Simulation summary

According to rev-vdW-DF2, MnFe$_2$Si in Fm$\bar{3}$m, cubic has a lattice parameter a of 5.561 Å. In the lab, it shows a = 5.685 Å (polycrystal, 295 K, X-ray diffraction).

According to rev-vdW-DF2, rock-salt TaC in Fm-3m has a lattice parameter a of 4.462 Å. Experiment gives it a = 4.453 Å (polycrystal, X-ray diffraction).

According to BEEF-vdW, B20 RuGe in P213 has a lattice parameter a of 4.903 Å. As measured, it has a = 4.846 Å (FeSi type, x-ray diffraction).

At the OFR2 level, AuSe in C2/m, monoclinic shows a lattice parameter a of 8.376 Å, a b of 3.691 Å, a lattice parameter c of 6.346 Å and an angle between the a and c axes of 106.33 deg. When AuSe (C2/m) is measured, a = 8.363 Å (powder X-ray diffraction, on the paper's own axes).